First-principles data

| Formula | Symmetry | Case | Functional | Remark | Result | measured |
|---|---|---|---|---|---|---|
| Al4P3As | R3m | +1% uniaxial strain along [11-20] | PET-OMAD-S+D3(BJ) (machine-learned potential) | - | E_strain 0.652 meV per atom; axial stress under uniaxial loading (tensile positive) 1.043 GPa | - |
| MgCdTe₂ | P4̄m2 | - | r²SCAN+D3(BJ) | - | V/N 33.7 Å³/atom | - |
| MgEuPb | Pnma | - | PBE+U | - | magnetic moment per atom 0.00 μB per atom | - |
| Ag₅CuSn₂ | Immm | - | GGA-PBE | - | V/N 20.1 Å³/atom | - |
| half-Heusler HfCoBi | - | - | GGA-PBEsol | - | effective mass of electrons 1.44 m_e | - |
| tetragonal bismuth oxyiodide | - | +1.6% isotropic strain within the (001) plane | r²SCAN+D3(BJ) | - | E_strain 4.976 meV per atom; average in-plane stress (σ_xx + σ_yy)/2 (tensile > 0) 2.064 GPa | - |
| Rh₂AgCu₃ | Pm | - | GGA-PBEsol | - | V/N 13.1 Å³/atom | - |
| KLaZr2O6 | Pmm2 | - | SCAN | - | enthalpy of formation -3.58 eV atom⁻¹ | - |
| Ba₂CuTeO₆ | I4/mmm | +3% isotropic strain within the (110) plane | GGA-PBEsol | - | V/N 13.8 Å³/atom | unstrained Ba2CuTeO6 (I4/m): volume 13.50 Å³/atom (diffraction) |
| TaSnS2Se2 | P-6m2 | - | r2SCAN meta-GGA | - | calculated energy band gap 0.00 eV | - |
| ScGaN2 | P3m1 | - | GGA-PBE | - | enthalpy of formation -0.97 eV atom⁻¹ | - |
| TiSiO4 | Cmmm | on the lattice of GeSiO4 | HSE03 | - | calculated energy band gap 2.37 eV | - |
| BaNaP₆ | Cm | shear strain of +3.38% between the [001] and [010] directions | r2SCAN meta-GGA | doubtful | largest Ba–ligand distance in the first coordination shell 4.111 Å | - |
| Zn₂SSe | R3̄m | - | GGA-PBEsol | - | electronic DOS in a window of about ±0.2 eV centered on the Fermi energy 0.180 states/eV per atom; average Fermi velocity 3.747 10⁵ m/s | - |
| CoAl (cobalt aluminide) | C2/m | - | PET-OMat-S (machine-learned potential) | - | V/N 12.1 Å³/atom | - |
| LiCr₂InF₈ | I422 | - | PBE+U | - | magnetic moment per atom 0.67 μB per atom | - |
| ZrTiO₄ (zirconium titanate) | P4̄m2 | at a pressure of 12 GPa | rigid-ion Morse (force field) | - | lowest zone-centre optic mode frequency (negative when imaginary) -148.1 cm⁻¹ | - |
| PtCuAl₃ | P3m1 | +2% isotropic strain within the (0001) plane | EAM (force field) | - | V/N 16.2 Å³/atom | - |
| GaP (gallium phosphide) | Pa3̄ | - | PBEsol+D3(BJ) | - | calculated min. direct gap 0.236 eV | GaP (zincblende, F-43m): smallest direct gap 2.78 eV (300 K) |
| ScRuGe | P6̄2m | -3.6% isotropic strain within the (0001) plane | r2SCAN meta-GGA | - | lattice strain perpendicular to the (0001) planes 4.743 % | - |
| MnFePtNi | Pmmm | -2.4% isotropic strain within the (001) plane | DFT-LDA | - | electronic DOS in a window of about ±0.4 eV centered on the Fermi energy 0.994 states/eV per atom; highest spin moment of any atom 2.907 μ_B | - |
| Al₃As₂P | Cmc2₁ | - | PW91 | - | directional harmonic mean hole mass ⟨1/m_h*⟩⁻¹ 0.343 m_e | - |
| InBSb2 | R3m | - | GGA-PBEsol | - | enthalpy of formation 0.45 eV atom⁻¹ | - |
| GeSi₂N₄ | Pm | at a pressure of 5 GPa | SevenNet-0 (machine-learned potential) | - | V/N 11.0 Å³/atom | - |